First-principles data

Crystal, Symmetry, Case, Functional, Remark, Result, expt.
orthorhombic Ag4Pd2Pt3, "Fmm2, #42", -, r²SCAN, -, "near-Fermi-level density of states (DOS, window half-width ≈ 0.4 eV) 0.675 states/eV per atom; Γ-point frequency of the computational cell's topmost phonon branch 179.5 cm-1; excess enthalpy over a mechanical mixture of I4/mmm Pd5Ag4 and I4/mmm Pt5Ag4 4.144 meV atom⁻¹", -
TiGe2, P6222, -, HSE06, -, "near-Fermi-level density of states (DOS, window half-width ≈ 0.2 eV) 0.346 states/eV per atom", -
t-hafnium(IV) oxide, -, -, r²SCAN, without LO-TO splitting, ω_max(Γ) 688 cm-1, HfO2 (P21/c): highest zone-centre phonon = 773 cm⁻¹ (Raman scattering)
Al2TeSe4, I4/m, -, LDA, -, second-order elastic constant C33 101.7 GPa; second-order elastic constant C44 22.50 GPa; Voigt-Reuss-Hill Poisson ratio ν_VRH 0.213; longitudinal sound speed in the polycrystalline material 3.777 km s⁻¹; transverse sound velocity vt of the polycrystalline aggregate 2.282 km s⁻¹; Debye temperature (elastic) 260.1 K, -
titanium(IV) oxide(B), -, -, rigid-ion Morse (force field), doubtful: it relaxed to a cell whose proportions differ from the given one's by over 8%, volume 12.3 Å^3/atom, TiO2 (P42/mnm): volume = 10.39 Å³/atom (diffraction)
monoclinic O5Sr2Y2, "C2/m, #12", -, HSE06, -, ρ_calc 5.006 g/cm3; ⟨dNN⟩ 2.290 Å; lattice constant a 12.06 Å; cell parameter along the b axis 4.181 Å; cell length c 6.967 Å; β (conventional cell) 125.1 degrees, -
trigonal As2BaO8Zr, "P-3m1, #164", -, PBEsol0, -, bulk modulus B 66 GPa, -
tetragonal RuSn2, "I4/mcm, #140", under biaxial strain of +1% in the (110) plane, BEEF-vdW, -, "near-Fermi-level density of states (DOS, window half-width ≈ 0.2 eV) 0.701 states/eV per atom; E(ε) − E(0) 2.431 meV atom⁻¹; average in-plane stress (tensile positive) 1.933 GPa", -